Simulation summary

formula, symmetry, system, theory, result, measured
CrTiCN, Pmmm, -1.2% biaxial strain in the (001) plane, PBE, magnetization M 0.00 μ_B/atom, -
AlB₃N₂P₂, -, "nanosheet, biaxial strain ε∥ = +3%", GFN1-xTB (tight binding), strain-induced change in total energy 19.82 meV per atom; average in-plane stress (tensile positive) 4.977 N/m, -
iron(II) fluoride, "P4₂/mnm, #136", -, r2SCAN, transverse sound velocity vt of the polycrystalline aggregate 2.831 km/s; θD from elastic constants 414.7 K, "Debye temperature = 298 K (powder, bulk sample, from Mössbauer data, Mössbauer spectroscopy)"
AuAlSeTe, R3m, on the lattice of AuGaSeTe, BLYP, theoretical band gap Eg 0.00 eV, -
LiMgCl2, P4/mmm, at 10 GPa, r²SCAN+D3(BJ), average volume per atom 17.3 Å3/atom, -
cesium manganese iodide, "P6₃/mmc, #194", -, LDA, average volume per atom 34.2 Å3/atom, volume = 40.42 Å³/atom (diffraction)
HgZnTe2, P-4m2, -, PET-OMat-S (machine-learned potential), elastic constant C44 24.45 GPa; Voigt-Reuss-Hill Poisson ratio ν_VRH 0.301; vL (polycrystal) 3.019 km/s; transverse sound velocity vt of the polycrystalline aggregate 1.611 km/s; θD from elastic constants 166.9 K, -
CdHgSSe, "Pmm2, #25", -, r2SCAN, E_form -0.49 eV/atom, -
ZrSnS₄, "P3m1, #156", shear strain of +4.5% between the [11̄00] and [0001] directions, PBE+D3(BJ), average nearest-neighbor distance 2.563 Å; shortest Sn nearest-neighbour distance 2.570 Å; largest Sn–ligand distance in the first coordination shell 2.581 Å, -
sodium iron arsenide, "P4/nmm, #129", under biaxial strain of +2.4% in the (001) plane, PBEsol, average volume per atom 17.4 Å3/atom, -
rutile germanium dioxide, "P4₂/mnm, #136", under biaxial strain of +1.6% in the (001) plane, PET-OMat-S+D3(BJ) (machine-learned potential), strain-induced change in total energy 4.911 meV per atom; mean in-plane stress σ∥ (positive = tensile) 4.890 GPa, -
InBP₂, "P3m1, #156", -, LDA, average DOS within approximately ±0.2 eV of the Fermi level 0.141 states/eV per atom, -
cubic scandium nitride, -, +2% [001] uniaxial strain, r2SCAN, average volume per atom 11.5 Å3/atom, unstrained ScN (Fm-3m): volume = 11.39 Å³/atom (diffraction)
Ga3AlN4, R-3m, -0.75% biaxial strain in the (0001) plane, r²SCAN+D3(BJ), CBM effective mass 0.27 m0, -
Al₈As₇Sb, "Pm, #6", -, PET-OMat-S (machine-learned potential), min. optical phonon freq. at Γ (imag. as negative) 57.01 cm⁻¹, -
InGa2As3, Imm2, "+4.5% uniaxial strain along [001], other dimensions held", GFN1-xTB (tight binding), min. optical phonon freq. at Γ (imag. as negative) 42.83 cm⁻¹, -
Ta₂Nb₂WC₅, "R3̄m, #166", under biaxial strain of +1% in the (0001) plane, PBEsol, lattice parameter a 3.160 Å; unit-cell edge length c 37.95 Å; volumetric mass density 12.01 g/cc; average nearest-neighbor distance 2.211 Å; shortest Nb nearest-neighbour distance 2.222 Å; largest Nb–ligand distance in the first coordination shell 2.246 Å, -
TiTaRu₂, "P4/mmm, #123", -, PBEsol, volumetric mass density 12.12 g/cc; average nearest-neighbor distance 2.658 Å; lattice parameter a 3.063 Å; unit-cell edge length c 6.295 Å; average Ta-site bond length (14 nearest neighbors) 2.877 Å, -
GeSi₅, "P3m1, #156", "(0001) in-plane biaxial strain of +2.25%, no out-of-plane cell relaxation", GFN1-xTB (tight binding), theoretical band gap Eg 0.47 eV, -
Co₃Fe, "P4/mmm, #123", at the lattice parameters of Pt₃Fe, PBEsol, theoretical band gap Eg 0.00 eV, -
Nb₃TaO₈, "C222, #21", under biaxial strain of -1% in the (100) plane, PET-OMat-S (machine-learned potential), strain-induced change in total energy 1.452 meV per atom; mean in-plane stress σ∥ (positive = tensile) -1.950 GPa, -
CsAu₃O₂, "P3̄m1, #164", under biaxial strain of -0.75% in the (101̄0) plane, PBE, lattice parameter a 6.196 Å; unit-cell edge length c 5.213 Å; volumetric mass density 7.293 g/cc; average nearest-neighbor distance 2.348 Å; shortest O nearest-neighbour distance 2.041 Å; largest O–ligand distance in the first coordination shell 2.043 Å, -
ScVMo₂, "P2/m, #10", under biaxial strain of +3% in the (010) plane, PBEsol, average DOS within approximately ±0.2 eV of the Fermi level 0.999 states/eV per atom; mean Fermi velocity ⟨vF⟩ 3.746 10⁵ m/s; strain-induced change in total energy 16.36 meV per atom; mean in-plane stress σ∥ (positive = tensile) 4.973 GPa, -
Fe₃Co₂Pd, "Cmmm, #65", -, PBE, average volume per atom 12.4 Å3/atom, -